Computed values

Mn2GeO6 in C2/m by HSE06 => theoretical Eg (direct) 3.80 eV, mass density 4.88 g/cm^3, E_hull (compound itself excluded from the hull) 45 meV per atom
ThPb2S4 in I-42d by r²SCAN => V/N 24.1 Å³ per atom
CaTa2O6 in P-31m by r²SCAN => mass density 6.91 g/cm^3, E_hull (compound itself excluded from the hull) 46 meV per atom, energy of cohesion 7.14 eV atom⁻¹
rutile RuO2, (110) surface by r²SCAN => γ_surf 1.25 J/m^2
Cu2Sb-type FeMnAs by r²SCAN => V/N 14.6 Å³ per atom; vs experiment: volume 14.00 Å³/atom (diffraction)
IrSr2O4 in P-62m, (10-10) surface by r²SCAN => γ_surf 1.07 J/m^2
Sn2InAuZn2Te8 in P-4, temperature: 300 by Boltzmann equation in PET-MAD, on a structure that the potential relaxed and DFT didn't => proportion of lattice thermal conductivity due to interband phonon tunnelling at room temperature (Boltzmann transport, machine-learned interatomic potential) 27.30 %, fractional four-phonon scattering rate Γ4/Γ_tot of heat-carrying phonons at room temperature from the Boltzmann transport equation (BTE) using an ML interatomic potential 15.2 %, phonon mean free path at which the normalized cumulative κL reaches 0.5 (BTE with an MLFF, T = 300 K) 4.9 nm, a-axis lattice thermal conductivity at room temperature (BTE, machine-learned potential) 0.37 W/(m·K), phononic thermal conductivity κph parallel to the crystallographic b axis at room temperature from the BTE with a machine learning potential (MLP) 0.37 W/(m·K), lattice thermal conductivity κL in the c direction at room temperature from the phonon BTE with a machine learning interatomic potential 0.42 W/(m·K)
In4GaAl3Te8I4Br4 in P3m1 by r2SCAN+rVV10 with independent particles and HSE06's gap => polarization anisotropy of the absorption onset 0.67 eV, ε∞ (IPA) 5.79, theoretical maximum solar cell efficiency for a film 500 nm thick 11.9 %, α(589 nm) 0.05 per μm